## BaMn2Sb2 (I4/mmm)
HSE12s results
remark: not the ground state; doubtful: it relaxed to a cell whose proportions differ from the given one's by over 8%
calculated band-gap energy: 0.00 eV
experimental value: band gap 0.41 eV (tetragonal ThCr2Si2-type, four-probe electrical resistivity)

## CsN3 (P4/mmm)
r2SCAN meta-GGA results
calculated band-gap energy: 4.23 eV

## L12 Ni3Sn (Pm-3m, cubic)
LDA+SOC results
calculated band-gap energy: 0.00 eV
experimental value: Ni3Sn (P63/mmc): band gap 0 eV (metallic, no gap)

## Sn3Ge2S10 (P-3m1, trigonal), -2.4% (0001) biaxial strain, out-of-plane dimension fixed
r2SCAN meta-GGA results
calculated band-gap energy: 0.89 eV

## La4Te3SeCl4 (Fmm2, orthorhombic)
HSE06+D3(BJ) results
calculated band-gap energy: 2.68 eV

## PbHg4Se2Te3 (I-4m2, tetragonal)
rev-vdW-DF2 results
calculated band-gap energy: 0.00 eV

## V8Au (I4/mmm), +2% biaxial strain in the (001) plane, other dimensions held
HSE06 hybrid DFT results
calculated band-gap energy: 0.00 eV

## BeZn4S5 (I-4m2, tetragonal), biaxially strained by +1.2% in the (001) plane
DFT (PBEsol) results
calculated band-gap energy: 2.46 eV